Simulation summary

Al$_4$As$_2$PSb (space group P$\bar{4}$m2) / r²SCAN-L / mean atomic volume: 23.6 Å³ per atom
AuGaSSe (space group C2) / r2SCAN / mean atomic volume: 25.2 Å³ per atom
MgPbS$_4$Sr$_2$ (space group P2/m) / r2SCAN / mean atomic volume: 25.0 Å³ per atom
AgBr$_6$Cs$_2$P (space group Fm$\bar{3}$m) / LAK / mean atomic volume: 32.9 Å³ per atom
Al (space group P6/mmm) / MACE-MPA-0 (machine-learned potential) / mean atomic volume: 16.9 Å³ per atom; vs experimental value: Al (Fm-3m): volume 16.41 Å³/atom (diffraction)
beta-N$_4$Si$_3$, (0001)-plane biaxial strain: +0.5% / PBEsol / mean atomic volume: 10.5 Å³ per atom; vs experimental value: unstrained N4Si3 (P63/m): volume 10.40 Å³/atom (295 K, diffraction)
F$_3$NSr$_3$ (space group Pm$\bar{3}$m) / PBEsol / mean atomic volume: 19.1 Å³ per atom
GeS$_2$ (space group I$\bar{4}$2d), pressure: 2 GPa / LDA (remark: doubtful: it relaxed to a cell whose proportions differ from the given one's by over 8%) / mean atomic volume: 20.4 Å³ per atom; vs experimental value: GeS2 (I-42d) at ambient pressure: volume 22.88 Å³/atom (diffraction)
scheelite-type BiNaO$_8$W$_2$ (space group I$\bar{4}$) / r²SCAN0 / mean atomic volume: 13.0 Å³ per atom
AuBa$_2$Pt (space group Amm2), pressure: 6 GPa / HSE06 / mean atomic volume: 28.2 Å³ per atom
Cu2GaBSe4 (space group I-4) / PBEsol+D3(BJ) / mean atomic volume: 18.5 Å³ per atom
Ge$_2$S$_2$Sc$_2$Te$_3$ (space group R3m) / rVV10 / mean atomic volume: 26.5 Å³ per atom